First-principles data

Calculations on V₃NbO₈ (Cmmm) with SevenNet-l3i5 (machine-learned potential) yield a bulk modulus K of 206 GPa.
Calculations on Ta4VC5 (R-3m) with SevenNet-l3i5 (machine-learned potential) (remark: without LO-TO splitting) yield a highest-frequency Γ mode without LO–TO splitting of 655 1/cm.
With r2SCAN, we obtain for Co₂Rb₄Cs₂O₅ (P4₂/mnm) a magnetic moment of 0.00 Bohr magnetons per atom.
With PBE, we obtain for AlIn₂NAs₂ (P3m1) a cell volume per atom of 22.6 Å³ per atom.
With PBE, we obtain for VSn₁₁O₂₄ (Pmm2) a cell volume per atom of 12.2 Å³ per atom.
Calculations on zincblende InSb (F4̄3m) (-1% [001] uniaxial strain) with PBE+D3(BJ) yield a strain energy of 0.324 meV per atom and a uniaxial stress σ (positive in tension) of -0.311 GPa.
With SCAN, we obtain for Ca2PH (P-6m2) (at 6 GPa) a cell volume per atom of 23.7 Å³ per atom.
With PBEsol, we obtain for CsSnF3 (Pm-3m) a density ρ of 4.889 g/cm³, an average distance from each atom to its closest neighbor of 2.553 Å, a lattice parameter along the a axis of 4.715 Å and a mean bond length between the Sn site and its 6 nearest neighbours of 2.357 Å.
Calculations on BiRuSc₂O₆ (R3) (ε_biax = -0.75% in the (0001) plane) with PBE yield a cell volume per atom of 12.7 Å³ per atom.
Calculations on CuCo (P6̄m2) (+1.6% strain along [112̄0], no Poisson relaxation) with PBE yield a magnetic moment of 0.80 Bohr magnetons per atom.
Calculations on BiGaFe₃Mn₃ (P6̄m2) with AM05 yield a magnetic moment of 1.53 Bohr magnetons per atom.
With r2SCAN, we obtain for PdNiSi2 (Pmc21) (+2% uniaxial strain along [001]) an electronic density of states near the Fermi level (within about 0.2 eV) of 0.275 states/eV per atom.
Calculations on TlSe-type InTlTe₂ with PBE (remark: doubtful: it includes the strain energy of another functional's geometry) yield a formation energy of -0.36 eV/atom.
Calculations on NiAlLa₂O₆ (P4/mmm) ((001) in-plane biaxial strain of +1%, no out-of-plane cell relaxation) with SevenNet-0 (machine-learned potential) yield a strain energy of 2.803 meV per atom and a mean in-plane stress σ∥ (positive = tensile) of 3.857 GPa.
With MACE-MPA-0 (machine-learned potential), we obtain for AlLaSc₂O₆ (R3) (under 9 GPa pressure) a cell volume per atom of 11.6 Å³ per atom.
Calculations on a 2D sheet of VHfSe₄ (uniaxial strain of -1% parallel to the shortest primitive vector) with PBE yield a work function φ of 5.43 eV.
Calculations on hcp Tm (ε_biax = +3% in the (0001) plane) with PBE (remark: doubtful: the result may have an error that comes from the set-up or the analysis) yield an electronic density of states near the Fermi level (within about 0.2 eV) of 11.01 states/eV per atom, a mean carrier speed at the Fermi energy of 0.338 10⁵ m/s and a spin polarization around the Fermi energy of -91.33 %.
With r2SCAN, we obtain for a 2D sheet of Pd₂SeTe (with the lattice vectors of Ni₂SeTe) (remark: doubtful) a work function φ of 5.23 eV.
With r2SCAN, we obtain for TiBaO₃ (P6₃/mmc) a cell volume per atom of 14.7 Å³ per atom. In experiments on TiBaO3 (R3m), the volume is 12.84 Å³/atom (diffraction).
Calculations on Co₅RuTaCu (Pmm2) with MACE-MPA-0 (machine-learned potential) yield a lowest zone-center optical phonon frequency (negative if imaginary) of 93.61 1/cm.
With r²SCAN+rVV10, we obtain for Nb2O5 (Cm) a cell volume per atom of 12.7 Å³ per atom. Experimentally, Nb2O5 (C2/c) has a volume of 11.91 Å³/atom (diffraction).
With PBEsol, we obtain for Ni₂CoMg₆ (P2) (ε_biax = +2% in the (001) plane) an electronic density of states near the Fermi level (within about 0.4 eV) of 0.671 states/eV per atom, a spin polarization around the Fermi energy of -25.16 %, a maximum site-projected spin moment of 0.975 μB, a strain energy of 4.651 meV per atom and a mean in-plane stress σ∥ (positive = tensile) of 2.163 GPa.
With GW (G0W0@PBE), we obtain for SnO₂ (P4₂/nmc) a calculated direct gap Eg,dir of 2.169 eV. In the lab, SnO2 (P42/mnm) shows a band gap of 3.6 eV (bulk).
Calculations on CrYKO₃ (Imm2) with BLYP (remark: not the ground state) yield an electronic density of states near the Fermi level (within about 0.2 eV) of 0.407 states/eV per atom, a spin polarization around the Fermi energy of 74.05 % and a maximum site-projected spin moment of 2.751 μB.
With PET-OMat-S (machine-learned potential), we obtain for PbZnPSb (Pmm2) a GH of 20.26 GPa, a Hill-averaged Young's modulus of 52.85 GPa, a Voigt-Reuss-Hill Poisson ratio ν_VRH of 0.304, a longitudinal sound velocity vl (polycrystalline) of 3.452 km s⁻¹, a vt (polycrystal) of 1.831 km s⁻¹ and a Debye temperature (elastic) of 197.8 K.
Calculations on NiCoHfSi₂ (I4̄m2) with PBEsol yield a lattice parameter along the a axis of 3.688 Å, a lattice parameter c of 9.630 Å, a density ρ of 8.934 g/cm³, an average distance from each atom to its closest neighbor of 2.356 Å, a shortest Hf–neighbor distance in the first coordination shell of 2.849 Å and a longest center-to-vertex distance in the Hf coordination polyhedron of 3.032 Å.
With PBE, we obtain for VNbTa₂O₁₀ (Pm) (ε_biax = -1% in the (100) plane) a calculated direct gap Eg,dir of 1.619 eV.
With PBEsol, we obtain for GeSi₂O₆ (C222) (-0.5% [100] uniaxial strain) a cell volume per atom of 14.6 Å³ per atom.
Calculations on Zn₂Sc (I4/mmm) with PET-OMAD-S (machine-learned potential) (remark: without LO-TO splitting) yield a highest-frequency Γ mode without LO–TO splitting of 206 1/cm.
Calculations on Au₂ClBr (Amm2) with PBEsol yield a density ρ of 10.15 g/cm³, an average distance from each atom to its closest neighbor of 2.745 Å, a lattice parameter along the a axis of 3.559 Å, a unit cell dimension b of 4.020 Å and a mean distance between the Au site and its first-shell neighbors of 2.892 Å.
With HSE03, we obtain for Hg₇MgO₈ (P3m1) a calculated bandgap energy of 0.00 eV.
With optB88-vdW, we obtain for hcp Au (P6₃/mmc) (ε_biax = +1% in the (112̄0) plane) (remark: without LO-TO splitting) a highest-frequency Γ mode without LO–TO splitting of 143 1/cm.